Calculated properties

Mn3CuV2O9 (P3c1, trigonal); PBE+U; energy of formation: -2.04 eV/atom
PbSi9 (I-4m2, tetragonal); DFT (r2SCAN) (remark: doubtful: it includes the strain energy of another functional's geometry); energy of formation: 0.13 eV/atom
ScTeCl, sheet; DFT (r2SCAN); energy of formation: -1.60 eV/atom
GaAlO3 (R32, rhombohedral), ordering with R32 symmetry, 71% of pairs unlike; MACE-MPA-0+D3(BJ) (machine-learned potential); energy of formation: -2.66 eV/atom
CuPb4Se4S4 (R3m); DFT (PBE); energy of formation: -0.08 eV/atom
GaNO4 (P3_221, trigonal); SevenNet-l3i5 (machine-learned potential); energy of formation: -0.53 eV/atom
Pb2SnCd2S5 (R3m, rhombohedral); DFT (PBEsol); energy of formation: -0.52 eV/atom
ScNbSn4 (I422, tetragonal); MACE-MPA-0 (machine-learned potential); energy of formation: -0.20 eV/atom
rock-salt ScSb (Fm-3m); DFT (PBE); energy of formation: -0.94 eV/atom; vs expt.: formation enthalpy -224 kJ/mol, or -1.161 eV/atom (298 K, direct synthesis calorimetry)
Li2Mn2PAs (P4mm); DFT (PBEsol); energy of formation: -0.54 eV/atom
TaSnSe2S2, 2D sheet; DFT (PBEsol); energy of formation: -0.48 eV/atom
TiTaNb2N4 (P3m1, trigonal); DFT (r2SCAN); energy of formation: -1.44 eV/atom